crystal	symmetry	system	method	remark	result	measured
Ba1 Mg2	P6_3/mmc	-	PET-MAD-S 1.6 (machine-learned potential)	-	volume 34.6 A^3/atom	volume 34.16 Å³/atom (diffraction)
Sn2PtSe6	R-3	sheet, 1 layer	HSE06	-	electron band mass 0.58 m_e	-
H1 S2 Ta1	R3m	atomically thin sheet, 1L	rev-vdW-DF2	-	electron affinity 4.28 eV	-
Ba1 Bi1 Pt1 (11-20)	P6_3/mmc	slab thickness = 7.0 Å	PBEsol	-	calculated electronic band gap 0.00 eV	-
MgOsO4	Cmmm	(010) surface, 16.2 Å film	HSE06	doubtful: it includes the strain energy of another functional's geometry	γ_surf 0.75 J/m²	-
Au2 Cu1 Te4	C2/m	-	AM05	-	calculated electronic band gap 0.00 eV	-
Li4 S3 Se3 Si2	P1	-	PBEsol	-	volume 20.8 A^3/atom	-
As1 P1	P2/m	atomically thin sheet, 1L	optB88-vdW	-	valence band maximum below the vacuum level 5.81 eV	-
Mn2Al	I4/mmm	Re substituting for Mn, 1 in 18	PBEsol	-	average DOS within approximately ±0.4 eV of the Fermi level 0.781 states/eV per atom	-
CoPdGe4	R-3m	Ir substituting for Co, 1 in 4	HSE06	-	substitution energy -0.93 eV	-
AgCuTl2Cl6	I4/mmm	neutral Cl vacancy (site 2 of 2), 30-atom cell	PBEsol	-	average DOS within approximately ±0.4 eV of the Fermi level 0.281 states/eV per atom	-
Al4 As3 Ga1 Sb2	I-4m2	-	r2SCAN	-	volume 25.4 A^3/atom	-